Calculated properties

At the SevenNet-0 (machine-learned potential) level, IrIn6Si2O8 (Fm-3m) (-2.4% biaxial strain in the (001) plane) shows a volume of 15.4 Å³/atom.
According to PET-MAD-S 1.6 (machine-learned potential), Hf2CuAl3 (Cm) (-1% biaxial strain in the (001) plane) has a volume of 16.5 Å³/atom.
According to PBEsol, ordered Si0.5Sn0.5 (Fmmm, no. 69) (ε_biax = -1.2% in the (010) plane) has a volume of 27.9 Å³/atom.
According to PBEsol, Co1 Nb1 Si1 (P-62m, no. 189) has a volume of 13.1 Å³/atom.
According to MACE-MPA-0 (machine-learned potential), Pb2HfGeN4 (Cm) (+1% uniaxial strain along [100]) has a volume of 17.0 Å³/atom.
At the PBE level, delta′-NbN shows a volume of 10.7 Å³/atom. As measured, it has a volume of 10.55 Å³/atom (diffraction).
According to PET-OMat-S (machine-learned potential), Fe (I4/mmm, no. 139) has a volume of 11.3 Å³/atom. When Fe (Im-3m) is measured, the volume is 11.84 Å³/atom (diffraction).
According to SevenNet-0 (machine-learned potential), Cl1 Lu1 O4 Y2 (P4/mmm, no. 123) has a volume of 16.7 Å³/atom.